Calculated properties

| compound | space group | case | functional | remark | result | measured |
|---|---|---|---|---|---|---|
| Ti3Sn2S5Se5 | P3m1 | at 6 GPa | r²SCAN+D3(BJ) | - | a-axis lattice constant 3.515 Å; c 27.61 Å; crystal density 5.263 g/cm3; mean NN distance 2.501 Å; shortest center-to-vertex distance in the Sn coordination polyhedron 2.517 Å; largest Sn–ligand distance in the first coordination shell 2.616 Å | - |
| Tl2ZrF6 | P-3m1 | +1% biaxial strain in the (0001) plane | DFT-r2SCAN | - | a-axis lattice constant 6.181 Å; c 4.758 Å; crystal density 6.476 g/cm3; mean NN distance 2.189 Å; shortest center-to-vertex distance in the F coordination polyhedron 2.019 Å; largest F–ligand distance in the first coordination shell 2.019 Å | - |
| MgRuGa | Cmcm | - | DFT-r2SCAN | - | a-axis lattice constant 4.395 Å; cell length b 9.570 Å; c 4.479 Å; crystal density 6.879 g/cm3; mean NN distance 2.539 Å | - |
| BSe | Fmm2 | - | r²SCAN+D3(BJ) | - | a-axis lattice constant 3.236 Å; c 5.595 Å; crystal density 4.543 g/cm3; mean NN distance 1.897 Å | - |
| CaCuF6 | R-3 | +1.6% biaxial strain in the (0001) plane | DFT-r2SCAN | doubtful: two programs disagree under PBEsol | a-axis lattice constant 5.096 Å | - |
| In2TeS5 | P1 | - | DFT-r2SCAN | doubtful: two programs disagree under PBEsol | a-axis lattice constant 6.741 Å | - |
| BrF5 | Cmc21 | - | r²SCAN+D3(BJ) | - | a-axis lattice constant 6.359 Å; cell length b 7.143 Å; c 7.831 Å; crystal density 3.266 g/cm3; mean NN distance 1.769 Å; shortest center-to-vertex distance in the F coordination polyhedron 1.717 Å | density = 3.09 g/cm³ (212 K) |
| Ga3AlBP5 | R3m | -0.75% uniaxial strain along [11-20] | DFT-HSE06 | - | a-axis lattice constant 3.739 Å; c 46.31 Å; crystal density 3.588 g/cm3; mean NN distance 2.239 Å; shortest center-to-vertex distance in the Ga coordination polyhedron 2.316 Å; largest Ga–ligand distance in the first coordination shell 2.359 Å | - |
| Ti2CuAl | P4/mmm | - | DFT-r2SCAN | - | a-axis lattice constant 3.848 Å; c 4.038 Å; crystal density 5.173 g/cm3; mean NN distance 2.721 Å | - |
| ScGaN2 | Cm | -2% uniaxial strain along [010] | DFT-HSE06 | - | a-axis lattice constant 11.49 Å; cell length b 3.316 Å; c 6.095 Å; crystal density 4.776 g/cm3; mean NN distance 1.971 Å; shortest center-to-vertex distance in the Sc coordination polyhedron 2.039 Å | - |
| Si2CSn | Fmm2 | -1.5% biaxial strain in the (010) plane | DFT-r2SCAN | - | a-axis lattice constant 3.622 Å; cell length b 9.034 Å; c 8.933 Å; crystal density 4.247 g/cm3; mean NN distance 1.983 Å; shortest center-to-vertex distance in the Sn coordination polyhedron 2.196 Å | - |
| gamma-InSe | - | -3% biaxial strain in the (0001) plane | r²SCAN+D3(BJ) | - | a-axis lattice constant 3.902 Å; c 25.85 Å; crystal density 5.663 g/cm3; mean NN distance 2.617 Å; shortest center-to-vertex distance in the In coordination polyhedron 2.617 Å; largest In–ligand distance in the first coordination shell 2.780 Å | unstrained InSe (rhombohedral, R3m): a = 4.02, c = 25.05 Å, density = 5.53 g/cm³ |
| Rb2KTeH | P4/mmm | - | DFT-r2SCAN | - | a-axis lattice constant 5.566 Å; c 5.449 Å; crystal density 3.331 g/cm3; mean NN distance 2.982 Å; shortest center-to-vertex distance in the H coordination polyhedron 2.725 Å; largest H–ligand distance in the first coordination shell 2.783 Å | - |
| ZrN | P-62m | +2.4% biaxial strain in the (0001) plane | DFT-r2SCAN | - | a-axis lattice constant 5.607 Å; c 3.015 Å; crystal density 6.387 g/cm3; mean NN distance 2.245 Å; shortest center-to-vertex distance in the Zr coordination polyhedron 2.225 Å; largest Zr–ligand distance in the first coordination shell 2.286 Å | unstrained ZrN (Fm-3m): density = 7.4 g/cm³ |
| NbSe4 | P4/mcc | - | DFT-r2SCAN | - | a-axis lattice constant 5.958 Å; c 6.452 Å; crystal density 5.927 g/cm3; mean NN distance 2.559 Å | - |
| Mo2WSe6 | Cm | at 1 GPa | HSE06+D3 | - | a-axis lattice constant 5.640 Å; cell length b 9.768 Å; c 6.681 Å; crystal density 7.988 g/cm3; mean NN distance 2.504 Å; shortest center-to-vertex distance in the Se coordination polyhedron 2.504 Å | - |
| HfTiN2S | I4mm | - | DFT-HSE06 | - | a-axis lattice constant 3.872 Å; c 12.14 Å; crystal density 5.224 g/cm3; mean NN distance 2.087 Å; shortest center-to-vertex distance in the Ti coordination polyhedron 2.036 Å; largest Ti–ligand distance in the first coordination shell 2.227 Å | - |
| CaSnO3 | Imma | - | DFT-r2SCAN | - | a-axis lattice constant 5.640 Å; cell length b 7.916 Å; c 5.608 Å; crystal density 5.486 g/cm3; mean NN distance 2.106 Å; mean separation ⟨d⟩ between calcium and its 5 closest neighbors 2.397 Å | CaSnO3 (perovskite type, Pnma): density = 5.572 g/cm³ (X-ray cell volume) |
| BaLaTi2O6 | P4/mmm | - | DFT-r2SCAN | - | a-axis lattice constant 3.970 Å; c 7.905 Å; crystal density 6.237 g/cm3; mean NN distance 2.132 Å | - |
| Sn2GeSi | Pmm2 | at 1 GPa | DFT-r2SCAN | - | a-axis lattice constant 4.218 Å; cell length b 4.272 Å; c 6.082 Å; crystal density 5.124 g/cm3; mean NN distance 2.543 Å; shortest center-to-vertex distance in the Si coordination polyhedron 2.475 Å | - |
| In2GaAsSb2 | P3m1 | +1.5% biaxial strain in the (0001) plane | DFT-r2SCAN | - | a-axis lattice constant 4.499 Å; c 21.59 Å; crystal density 5.423 g/cm3; mean NN distance 2.689 Å; shortest center-to-vertex distance in the In coordination polyhedron 2.641 Å; largest In–ligand distance in the first coordination shell 2.849 Å | - |
| Co4N | Pm-3m | -1.5% biaxial strain in the (111) plane | DFT-r2SCAN | - | a-axis lattice constant 3.691 Å; crystal density 8.252 g/cm3; mean NN distance 1.992 Å; shortest center-to-vertex distance in the Co coordination polyhedron 1.846 Å; largest Co–ligand distance in the first coordination shell 2.640 Å; out-of-plane strain normal to (111) 1.910 % | unstrained Co4N (Pm-3m): a = 3.738 Å |
| MgHgSe2 | I-42d | +2% uniaxial strain along [001] | DFT-HSE06 | - | a-axis lattice constant 5.995 Å; c 12.44 Å; crystal density 5.690 g/cm3; mean NN distance 2.606 Å; shortest center-to-vertex distance in the Se coordination polyhedron 2.582 Å; largest Se–ligand distance in the first coordination shell 2.677 Å | - |
| K2TlInBr4 | P2/m | - | DFT-r2SCAN | - | a-axis lattice constant 8.107 Å; cell length b 4.682 Å; c 8.187 Å; crystal density 4.059 g/cm3; mean NN distance 3.307 Å; angle β between the conventional lattice vectors a and c 109.3 ° | - |
| CsRbAuCl | R3m | - | DFT-r2SCAN | - | a-axis lattice constant 4.881 Å; c 24.51 Å; crystal density 4.441 g/cm3; mean NN distance 3.419 Å; mean separation ⟨d⟩ between rubidium and its 6 closest neighbors 3.420 Å | - |
| CuHg2GaTe3S | Cm | - | DFT-PBEsol | - | a-axis lattice constant 8.490 Å; cell length b 8.569 Å; c 7.447 Å; crystal density 7.039 g/cm3; mean NN distance 2.471 Å; angle β between the conventional lattice vectors a and c 124.2 ° | - |
| Ga3AlPAs3 | Pmm2 | - | DFT-r2SCAN | - | a-axis lattice constant 3.972 Å; cell length b 7.944 Å; c 5.615 Å; crystal density 4.610 g/cm3; mean NN distance 2.412 Å | - |
| Sn5Ge2Si3 | Imm2 | - | DFT-r2SCAN | - | a-axis lattice constant 4.252 Å; cell length b 4.276 Å; c 30.47 Å; crystal density 4.934 g/cm3; mean NN distance 2.580 Å; shortest center-to-vertex distance in the Si coordination polyhedron 2.460 Å | - |
| Ca2PdIn | Cmmm | - | DFT-r2SCAN | - | a-axis lattice constant 5.077 Å; cell length b 5.084 Å; c 7.679 Å; crystal density 5.049 g/cm3; mean NN distance 3.124 Å; mean separation ⟨d⟩ between palladium and its 8 closest neighbors 3.063 Å | - |
| SrMoF6 | I4/m | - | DFT-r2SCAN | - | a-axis lattice constant 6.174 Å; c 8.736 Å; crystal density 2.967 g/cm3; mean NN distance 2.011 Å; shortest center-to-vertex distance in the Sr coordination polyhedron 2.400 Å; largest Sr–ligand distance in the first coordination shell 2.431 Å | - |
| SnSi3 | P-4m2 | at 2 GPa | DFT-r2SCAN | - | a-axis lattice constant 4.001 Å; c 5.705 Å; crystal density 3.691 g/cm3; mean NN distance 2.418 Å; shortest center-to-vertex distance in the Sn coordination polyhedron 2.542 Å; largest Sn–ligand distance in the first coordination shell 2.542 Å | - |
| Rb2TlI3 | Immm | - | DFT-HSE06 | - | a-axis lattice constant 5.185 Å; cell length b 7.327 Å; c 15.56 Å; crystal density 4.246 g/cm3; mean NN distance 3.630 Å; shortest center-to-vertex distance in the Tl coordination polyhedron 3.596 Å | - |